Compound & Symmetry & Case & Method & Remark & Volume per atom [Å³ per atom] & experiment \\
\hline
Be3CuO4 & Amm2 & - & SevenNet-0 (machine-learned potential) & - & 8 & - \\
monoclinic Ti$_3$Mo$_5$CN$_7$ & Cm, #8 & +2.4% biaxial strain in the (010) plane & GGA-PBE & - & 10 & - \\
Hg2CuTi-type Ti$_2$CoSi & - & +1% biaxial strain in the (001) plane & MACE-MPA-0 (machine-learned potential) & - & 14 & - \\
GeSi7 & Amm2 & -0.5% biaxial strain in the (100) plane & GGA-PBEsol & - & 20 & - \\
CaCN2 & R-3m & - & GGA-PBE & - & 15 & volume 14.54 Å³/atom (diffraction) \\
monoclinic Ba$_4$Cu$_2$P$_3$Cl$_3$ & C2/m, #12 & - & SevenNet-l3i5 (machine-learned potential) & doubtful: it relaxed to a cell whose proportions differ from the given one's by over 8% & 31 & - \\
orthorhombic Ga$_3$Al$_3$P$_5$As & Pmm2, #25 & -1% uniaxial strain along [100] & PET-MAD-S 1.6 (machine-learned potential) & - & 21 & - \\
tetragonal AuGaSeTe & P4mm, #99 & - & GGA-PBEsol & - & 25 & - \\